Calculated properties

PdPt3S4 (P42/m) by TASK -> computed widest gap near the Fermi level 0.605 eV, computed gap between filled and empty levels 0.605 eV
Mg2ScTaO6 (R3), Ti substituting for Sc, 1 in 4 by r²SCAN (remark: doubtful) -> computed widest gap near the Fermi level 3.753 eV, computed gap between filled and empty levels 0.617 eV
Cd₇ZnS₈ (Imm2, No. 44), V_Cd× defect (site 4 of 4), 32-atom simulation cell by MGGAC -> computed widest gap near the Fermi level 1.450 eV, computed gap between filled and empty levels 0.000 eV
SrNb2O6 (C2/m), S substituting for O (site 1 of 3), 1 in 18 by GGA-PBEsol -> computed widest gap near the Fermi level 2.617 eV, computed gap between filled and empty levels 2.617 eV; vs measured: undoped SrNb2O6 (P21/c): band gap 4.18 eV (powder, UV-vis diffuse reflectance absorption edge)
Al₅P₄Sb (R3m, No. 160), Se_P defect (site 1 of 4), 1/12 substitution by HSE -> computed widest gap near the Fermi level 0.580 eV, computed gap between filled and empty levels 0.000 eV
Li₂O (Fm-3m, No. 225) by revM11 -> computed widest gap near the Fermi level 12.04 eV, computed gap between filled and empty levels 12.04 eV; vs measured: band gap 8.0 eV (single crystal)
YAgZrS₄ (Imma, No. 74), I_S defect (next to 1 Ag, 2 Y and 1 Zr), 1/16 substitution by GGA-PBEsol -> computed widest gap near the Fermi level 0.548 eV, computed gap between filled and empty levels 0.000 eV
InGaSe₂ (Pmma, No. 51), Tl_In defect, 1/8 substitution by HSE06+D3(BJ) -> computed widest gap near the Fermi level 1.348 eV, computed gap between filled and empty levels 1.348 eV
InGa₂Al₂P₅ (I-4m2, No. 119), Se_P defect (next to 2 Ga and 2 In), x_Se = 10% by HSE -> computed widest gap near the Fermi level 1.889 eV, computed gap between filled and empty levels 0.000 eV
trigonal LiNbO₃ by M05-2X -> computed widest gap near the Fermi level 8.520 eV, computed gap between filled and empty levels 8.520 eV; vs measured: band gap 4.0 eV (approximate)
Si₄CGe₃ (C2, No. 5) by HSE -> computed widest gap near the Fermi level 1.011 eV, computed gap between filled and empty levels 1.011 eV
MgCdHgS₃ (Cm, No. 8), In_Hg defect (site 2 of 2), 1/4 substitution by HSE -> computed widest gap near the Fermi level 1.864 eV, computed gap between filled and empty levels 0.000 eV
KSrBrI2 (Cmcm) by HISS -> computed widest gap near the Fermi level 5.231 eV, computed gap between filled and empty levels 5.231 eV
Pb₄SnSTe₄ (Cm, No. 8), As_Te defect (site 4 of 4), 1/12 substitution by r²SCAN+rVV10 -> computed widest gap near the Fermi level 0.652 eV, computed gap between filled and empty levels 0.000 eV
SrAl₂P₂ (P6₃/mmc, No. 194), Ga_Al defect, 1/12 substitution by HSE (remark: doubtful) -> computed widest gap near the Fermi level 0.647 eV
CuGaW₂O₈ (C2/c, No. 15) by HSE -> computed widest gap near the Fermi level 1.763 eV, computed gap between filled and empty levels 1.763 eV
InCrS₃, Cr_In× defect in a sheet, 20-atom simulation cell by HISS -> computed widest gap near the Fermi level 2.400 eV, computed gap between filled and empty levels 2.400 eV, net spin moment of the cell 15 μB, largest spin moment on one atom 3.059 μB
KBaSb (P6₃/mmc, No. 194), Rb_Ba defect, 1/12 substitution by HSE -> computed widest gap near the Fermi level 0.875 eV, computed gap between filled and empty levels 0.000 eV
tetragonal PbTiO₃ (P4mm, No. 99) by HSE (remark: doubtful: it relaxed to a cell whose proportions differ from the given one's by over 8%) -> computed widest gap near the Fermi level 3.211 eV, computed gap between filled and empty levels 3.211 eV
GaBPSb (P3m1, No. 156), Sn_P defect, 1/9 substitution by rev-vdW-DF2 -> computed widest gap near the Fermi level 0.304 eV, computed gap between filled and empty levels 0.000 eV
pyrochlore KNbO₃, Cs_K defect, 1/8 substitution by r²SCAN -> computed widest gap near the Fermi level 3.564 eV, computed gap between filled and empty levels 3.564 eV
ScInAl₆N₈ (P3m1, No. 156), Oᵢ× defect, 48-atom simulation cell by N12-SX -> computed widest gap near the Fermi level 2.799 eV, computed gap between filled and empty levels 2.799 eV
Ag2HgSe2 (P-1), Zn substituting for Ag, 1 in 14 by HSE -> computed widest gap near the Fermi level 1.021 eV, computed gap between filled and empty levels 0.000 eV
Ga₃BP₄ (Amm2, No. 38), Ge_B defect, 1/4 substitution by HSE -> computed widest gap near the Fermi level 0.879 eV, computed gap between filled and empty levels 0.000 eV
Sc₄InAl₂N₇ (Cm, No. 8), V_N× defect (site 3 of 7), 42-atom simulation cell by HSE -> computed widest gap near the Fermi level 0.979 eV, computed gap between filled and empty levels 0.000 eV
SiBiTe3, Sn substituting for Bi in a sheet, 25% Sn by HSE -> computed widest gap near the Fermi level 1.192 eV, computed gap between filled and empty levels 0.000 eV
CuMn₂InSe₄ (I-42m, No. 121), Oᵢ× defect, 32-atom simulation cell by HSE -> computed widest gap near the Fermi level 0.355 eV, computed gap between filled and empty levels 0.355 eV, net spin moment of the cell 0.000 μB, largest spin moment on one atom 4.399 μB
Ga7P6As (R3), neutral P vacancy (site 2 of 2), 28-atom cell by HSE -> computed widest gap near the Fermi level 1.322 eV
Pt₂SSe₃, Sb_Se defect (site 5 of 6) in a sheet, x_Sb = 16.7% by DFT-LDA -> computed widest gap near the Fermi level 0.817 eV, computed gap between filled and empty levels 0.000 eV
In₂Al₂P₃As (P3m1, No. 156), Si_Al defect (next to 1 As and 3 P), 1/8 substitution by DD-r²SCANH (remark: doubtful) -> computed widest gap near the Fermi level 0.666 eV, net spin moment of the cell 0.500 μB, largest spin moment on one atom 0.080 μB
Sc3InAl2N6 (P2/m), neutral Al vacancy, 24-atom cell by HSE (remark: doubtful: the cell, or its vacuum, may be too small for this result) -> computed widest gap near the Fermi level 1.228 eV, computed gap between filled and empty levels 0.333 eV, net spin moment of the cell 1 μB, largest spin moment on one atom 0.300 μB
YSc2AlN4 (Cmmm), P substituting for N (next to 1 Al, 4 Sc and 1 Y), 1 in 16 by r²SCAN -> computed widest gap near the Fermi level 0.282 eV, computed gap between filled and empty levels 0.282 eV